Computed values

## Ta-Rh-Ir-Sn compound Ta₂RhIrSn₂ [Pm]
r2SCAN results
r2SCAN gap without the coupling: 1.17 eV

## CaHg(CO₃)₂ [R3̄]
r2SCAN results
r2SCAN gap without the coupling: 2.56 eV

## Ce₂SbON [I4̄m2]
r2SCAN results
r2SCAN gap without the coupling: 0.18 eV

## sodium barium americium oxide NaBa₂AmO₆ [Fm3̄m]
r2SCAN results
r2SCAN gap without the coupling: 1.63 eV

## YTeO₃(NO₃) [Cmce]
r2SCAN results
r2SCAN gap without the coupling: 3.15 eV

## C₁₅H₁₉N [P1̄]
r2SCAN results
r2SCAN gap without the coupling: 3.72 eV

## Sr2Cu2ZnO2S2 [I4/mmm]
r2SCAN results
r2SCAN gap without the coupling: 1.28 eV
expt.: band gap = 2.7 eV

## barium zirconium oxide BaZrO₃ [Imma]
r2SCAN results
r2SCAN gap without the coupling: 3.74 eV
expt.: BaZrO3 (cubic perovskite, Pm-3m): band gap = 5.33 eV

## Ge₇Si₉ [P1]
r2SCAN results
r2SCAN gap without the coupling: 0.70 eV

## ScOF [Fddd]
r2SCAN results
r2SCAN gap without the coupling: 5.29 eV

## C₂H₄N₄O₃S [P2₁/c]
r2SCAN results
r2SCAN gap without the coupling: 3.44 eV

## RbCuTe [C2/m]
r2SCAN results
r2SCAN gap without the coupling: 0.97 eV